Task: estimate the DFT-PBE result for Ir₃Ta₃Ge₂Si in P6̄, No. 174.
Answer: atomic volume 15.6 Å^3/atom

Q: What does DFT-PBEsol give for Co₃NiSiSn in P3m1, No. 156?
A: The atomic volume is 11.9 Å^3/atom.

Task: estimate the SCAN result for MoW₂TiSi₈ in Cmmm, No. 65.
Answer: atomic volume 13.5 Å^3/atom

Q: What does DFT-PBEsol give for LuScTi2O7 in C2?
A: The atomic volume is 13.5 Å^3/atom.

Q: What does PBE+U give for PrMn4Cu3O12 in Im-3?
A: The atomic volume is 10.4 Å^3/atom.

Q: What does DFT (r2SCAN) give for chalcopyrite InLiTe₂?
A: The atomic volume is 33.4 Å^3/atom.

In the lab, CdSe (P63mc) shows a volume of 28.05 Å³/atom (diffraction).
Q: What does rSCAN give for cadmoselite (CdSe)?
A: The atomic volume is 28.7 Å^3/atom.

Q: What does PET-MAD-S 1.6 (machine-learned potential) give for VWTa₄C₆ in P3m1, No. 156 (biaxially strained by -1.2% in the (0001) plane)?
A: The atomic volume is 10.5 Å^3/atom.

When unstrained NiTe2 (P-3m1) is measured, the volume is 22.94 Å³/atom (diffraction).
Task: estimate the DFT (LDA) result for melonite (NiTe₂) (biaxially strained by +2% in the (0001) plane).
Answer: atomic volume 22.2 Å^3/atom

Q: What does DFT (r2SCAN) give for Hf2NbTi2C5 in Imm2 (+2% biaxial strain in the (001) plane)?
A: The atomic volume is 11.7 Å^3/atom.

Task: estimate the SevenNet-l3i5 (machine-learned potential) result for Cu₇Ir in P4/mmm, No. 123.
Answer: atomic volume 12.3 Å^3/atom

Q: What does DFT-PBE give for CuAu-I ordered In₀.₅Ga₀.₅As (biaxially strained by +1.5% in the (001) plane)?
A: The atomic volume is 27.0 Å^3/atom.

Task: estimate the GFN1-xTB (tight binding) result for Al₂Ga₂PAs₃ in Cm, No. 8 (uniaxial strain ∥ [100]: -1%).
Answer: atomic volume 22.4 Å^3/atom

Task: estimate the SevenNet-l3i5 (machine-learned potential) result for SnZrSr₂O₆ in Pmm2, No. 25.
Answer: atomic volume 14.4 Å^3/atom

Q: What does DFT-PBEsol give for Sr2TiPbO6 in P4/mmm (at 1.5 GPa)?
A: The atomic volume is 13.7 Å^3/atom.

Q: What does DFT (r2SCAN) give for RbScHf2O6 in Amm2 (at 5 GPa)?
A: The atomic volume is 13.4 Å^3/atom.

Experimentally, LaNiIn4 (Cmcm) has a volume of 22.78 Å³/atom (diffraction).
Q: What does DFT-PBE give for LaNiIn4 in Cmcm?
A: The atomic volume is 23.5 Å^3/atom.

In the lab, K3Bi (P63/mmc) shows a volume of 45.17 Å³/atom (diffraction).
Q: What does PET-OMat-S (machine-learned potential) give for cubic K3Bi in Fm-3m?
A: The atomic volume is 41.7 Å^3/atom.

Q: What does DFT-PBEsol give for NiPd in P6̄m2, No. 187 (biaxially strained by +0.75% in the (101̄0) plane)?
A: The atomic volume is 12.9 Å^3/atom.

Q: What does DFT-PBEsol give for BiGaAu₂Gd₂ in P6̄m2, No. 187?
A: The atomic volume is 22.8 Å^3/atom.

Task: estimate the PET-MAD-S 1.6 (machine-learned potential) result for ordered CuCl₀.₅Br₀.₅ in P3m1, No. 156 (biaxially strained by -0.8% in the (0001) plane).
Answer: atomic volume 20.6 Å^3/atom

Experimentally, unstrained SrFCl (P4/nmm) has a volume of 19.74 Å³/atom (diffraction).
Q: What does PET-MAD-S 1.6 (machine-learned potential) give for matlockite-type SrFCl in P4/nmm (+1.2% biaxial strain in the (001) plane)?
A: The atomic volume is 20.1 Å^3/atom.

Task: estimate the DFT-PBEsol result for PbSi₂CGe₂ in Imm2, No. 44.
Answer: atomic volume 20.9 Å^3/atom

Q: What does DFT-PBE give for ordered Sn₀.₅Ge₀.₅O₂ in Pmn2₁, No. 31 (uniaxial strain ∥ [100]: +1.5%)?
A: The atomic volume is 11.1 Å^3/atom.